Computed values

Task: estimate the GW (G0W0 from r2SCAN) result for Ruddlesden-Popper Sr2SnO4 (No. 139).
Answer: calculated lowest direct bandgap 5.55 eV, Z factor at the valence band edge 0.77, quasiparticle weight at the conduction band minimum 0.84, calculated SOC-corrected band gap 5.16 eV and calculated E_g^dir (with SOC) 5.54 eV
When Sr2SnO4 (Cmce) is measured, the optical gap is 4.6 eV (roughly, at an unstated temperature, by optical absorption).

Q: What does HSE06 give for BaCd2O3 (No. 59)?
A: The calculated lowest direct bandgap is 2.46 eV and the calculated SOC-corrected band gap is 1.73 eV.